First-principles data

HISS predicts that beta-NiZn in #221 has a calculated energy gap of 0.00 eV. HISS gives C4H10N2O4 in Pccn (+2% biaxial strain in the (010) plane) (remark: doubtful) a m_h* (harmonic average over directions) of 2.987 m₀. GGA-PBEsol predicts that Fe4CoPd2Ni in #139 (-1.2% isotropic strain within the (001) plane) has a net spin moment of 1.72 Bohr magnetons per atom. rVV10 gives C2H6Hg2O6S2 in C2/c (at 3 GPa) (remark: doubtful) a m_h* (harmonic average over directions) of 2.002 m₀. rVV10 predicts that C18H10Te4 in P-1 (at 3 GPa) has an atomic volume of 11.3 Å³/atom. r2SCAN+D3(BJ) predicts that ordered TiSe1.5Te0.5 in #187 (+2.4% uniaxial deformation along [0001], cell otherwise fixed) has a calculated energy gap of 0.00 eV. rMS-RPBEl predicts that CeRhNiSnSb in #129 (remark: doubtful: it includes the strain energy of another functional's geometry) has a heat of formation of -0.74 eV per atom. r²SCAN predicts that MnFe4Ni3 in #25 has a net spin moment of 1.99 Bohr magnetons per atom. GGA-PBEsol predicts that CaGdPTe in R3m has a wavenumber of the lowest-lying optical phonon at the Brillouin zone centre (negative if imaginary) of 98.17 1/cm. r²SCAN predicts that Y4LuP5 in #87 (+1% isotropic strain within the (001) plane) has a lattice constant a of 9.026 Å, a c lattice constant of 5.636 Å, a density of 4.958 g/cc, an average nearest-neighbor distance of 2.818 Å, a distance from phosphorus to the closest atom in its first coordination shell of 2.818 Å and a longest P bond length in the first coordination shell of 2.880 Å. rSCAN predicts that anti-NiAs-type niobium(III) nitride (at 1.5 GPa, starting from the NiAs-type structure) has an average DOS within approximately ±0.2 eV of the Fermi level of 0.286 states/eV per atom and an average Fermi velocity of 4.730 10⁵ m/s. GGA-PBEsol predicts that AgC2N3 in Pnma (-2.4% biaxial strain in the (100) plane) has an atomic volume of 14.5 Å³/atom. Experiment gives unstrained AgC2N3 (Pnma) a volume of 14.53 Å³/atom (diffraction). r²SCAN predicts that VMnCoNi in #47 (remark: doubtful: it relaxed to a cell whose proportions differ from the given one's by over 8%) has an average DOS within approximately ±0.2 eV of the Fermi level of 0.582 states/eV per atom, an average Fermi velocity of 3.199 10⁵ m/s, a spin polarization near the Fermi level of -82.58 %, a G_VRH of 83.08 GPa, a modulus of elasticity (Hill average) of 211.5 GPa and a highest spin magnetic moment among all atomic sites of 3.242 Bohr magnetons. LDA predicts that Cr4Ga in #87 has an average DOS within approximately ±0.2 eV of the Fermi level of 0.715 states/eV per atom. revTPSS predicts that a 2D sheet of Sb4SSeTe4 (uniaxially strained by -2% along a shortest lattice vector) (remark: doubtful) has a VBM depth below vacuum of 4.90 eV. r²SCAN predicts that Cr6AgSe8 in R-3 has a heat of formation of -0.35 eV per atom.